[PET-OMat-S (machine-learned potential)] RbAgBr2 [R-3m]: enthalpy of formation = -1.1 eV atom⁻¹
[PBEsol+D3] Na2SrSnCl6 [R3] (remark: doubtful: it relaxed to a cell whose proportions differ from the given one's by over 8%): V/N = 27 Å³ per atom
[r2SCAN] KBiHf2O6 [P4mm] (remark: doubtful): c = 4.150 Å
[PBEsol] Y2AgSn [Fm-3m]: V/N = 24 Å³ per atom
[r2SCAN] In3Al3N5As [P3m1]: calculated band gap = 0.0 eV
[MACE-MPA-0 (machine-learned potential)] NbAu2 [I4/mmm]: V/N = 18 Å³ per atom [lab value: NbAu2 (P6/mmm): volume 16.89 Å³/atom (diffraction)]
[PBEsol] ordered In0.4Ga0.6Sb [R3m]: C33 = 93.10 GPa, C44 = 22.59 GPa, νH = 0.277, theoretical Vickers hardness (Hv, empirical model) = 3.737 GPa, isotropic aggregate VP = 3.777 km/s, polycrystalline transverse sound velocity = 2.099 km/s
[vdW-DF-cx] BaMnNiSbAs [C2221]: magnetization M = 0.6 μ_B/atom
[PET-MAD-S 1.6 (machine-learned potential)] RbTl2NbSe4 [I-42m]: enthalpy of formation = -0.9 eV atom⁻¹
[HISS+SOC] LaRhGe [P-6m2], constrained to the LaNiGe lattice: DOS within ~0.2 eV of EF = 0.683 states/eV per atom, Fermi-surface average of vF = 4.341 10⁵ m/s
[WC] MoP2 [C2/m], -1.5% biaxial strain in the (001) plane: V/N = 14 Å³ per atom
[r2SCAN+rVV10] NbNiCu2 [Pmmn]: calculated band gap = 0.0 eV
[AM05] V3Cu2 [I4/mmm], at 3 GPa: calculated band gap = 0.0 eV
[PBEsol] FeRhF6 [R-3] (remark: doubtful): hole effective mass (harmonic mean over directions) = 4.290 m_e
[PBEsol] LuInF4 [C2/c]: B0 = 17 GPa
[r2SCAN+SOC] RuPtO4 [Cmmm], +2.4% biaxial (001) strain at constant perpendicular cell length: DOS within ~0.2 eV of EF = 0.564 states/eV per atom, E_strained − E_unstrained = 19.93 meV per atom, mean biaxial stress (tension positive) = 11.74 GPa
[r2SCAN] Al2Ga2SbAs3 [Pmm2], +1.5% (001) biaxial strain: V/N = 25 Å³ per atom
[vdW-DF-C09] RbCl2F [P4/mmm] (remark: doubtful): hole effective mass (harmonic mean over directions) = 2.230 m_e
[HSE06] PtAu3 [P4/mmm], constrained to the NiAu3 lattice (remark: without LO-TO splitting): highest-frequency Γ mode without LO–TO splitting = 194 1/cm
[DD-r2SCANH] BaGeF4 [Amm2]: calculated Eg (direct) = 8.076 eV
[PBEsol] LaAu3Ge [Cm]: frequency of the lowest Γ-point optical mode (negative values denote imaginary frequencies) = 38.76 1/cm
[vdW-DF-cx] Tl2Pb2S3 [C2/m], -2% biaxial strain in the (001) plane: calculated Eg (direct) = 0.936 eV
[PBEsol] CuAlSTe [I212121]: calculated band gap = 0.7 eV
[SevenNet-l3i5 (machine-learned potential)] CdBe3Se3Te [R3m]: C44 = 20.72 GPa, νH = 0.307, isotropic aggregate VP = 4.323 km/s, polycrystalline transverse sound velocity = 2.282 km/s, Debye temperature from elastic wave velocities = 271.2 K
[HSE06] ruthenium dioxide [P42/mnm], +2% (110) biaxial strain: calculated band gap = 0.0 eV [lab value: unstrained RuO2 (P42/mnm): band gap 0 eV (a metal, no gap)]
[r2SCAN+D3(BJ)] antimony trisulfide [P21/c], +1.6% (010) biaxial strain: calculated band gap = 1.9 eV [lab value: unstrained Sb2S3 (Pnma): band gap 1.78 eV (298 K, direct)]
[HISS] ordered LaTe0.5S0.5 [R3m], constrained to the Y2TeS lattice: DOS within ~0.2 eV of EF = 0.086 states/eV per atom
[HSE06] BaSnS3 [C2/m]: V/N = 26 Å³ per atom
[rVV10] Sn2Ge2SSe3 [Pm], +3% (001) biaxial strain: V/N = 27 Å³ per atom
[rVV10] 1T-niobium diselenide [P-3m1], at a pressure of 4 GPa: relative change in volume ΔV/V0 = -7.195 %
[PBEsol] Fe2CoPd [Cmmm]: magnetization M = 1.8 μ_B/atom
[r2SCAN] GaBNSb [P3m1], +3.6% biaxial strain in the (0001) plane: phonon-limited basal-plane resistivity at 300 K = 47.82 uOhm cm, phonon contribution to the c-axis resistivity at 300 K = 117.4 uOhm cm, λ = 0.390, conduction-electron mean free path at 300 K = 7.937 nm